Simulation summary

r²SCAN gives tetragonal CrRh6Al [No. 123] a resistivity times mean free path along worst axis of 12.9 ×10⁻¹⁶ Ω m².
r²SCAN predicts that cubic Fe7Co [No. 229] has a nearest neighbours (Fe–Co) of 2.47 Å and a nearest neighbours (Fe–Fe) of 2.47 Å.
Experiment gives K2S (Fm-3m) a volume of 33.65 Å³/atom (diffraction). r2SCAN+rVV10 predicts that hexagonal dipotassium monosulfide (K2S) [No. 194] has a volume of 27.6 Å³ per atom.
r²SCAN gives Y3Pd2PtIn3 [P-62m] an interband ε2 (0.5 eV) of 36, an interband ε2 (0.75 eV) of 28, an interband ε2 (1 eV) of 27, an interband ε2 (1.25 eV) of 27, an interband ε2 (1.5 eV) of 17 and an interband ε2 (2 eV) of 17.
In experiments on BaZrS3 (Pnma), the band gap is 1.92 eV (single crystal, 295 K, band-to-band photoluminescence). r2SCAN + SOC predicts that perovskite BaZrS3 [Pnma] has a r2SCAN gap with the coupling of 1.30 eV.
r²SCAN predicts that monoclinic ScCoC [No. 12] has a resistivity times mean free path along worst axis of 36.8 ×10⁻¹⁶ Ω m².
r²SCAN predicts that orthorhombic La2Ni4In3 [No. 64] has a states at the Fermi level per eV per atom of its element (La 5d) of 0.58, a states at the Fermi level per eV per atom of its element (La 4f) of 0.069, a states at the Fermi level per eV per atom of its element (Ni 3d) of 0.57, a states at the Fermi level per eV per atom of its element (In 5s) of 0.040 and a states at the Fermi level per eV per atom of its element (In 5p) of 0.50.
r2SCAN+U predicts that trigonal K3PbMn2F9 [No. 164] has an energy above hull of 46 meV/atom, a density of 3.96 g/cm³ and a formation energy with spin-orbit coupling of -2.864 eV/atom.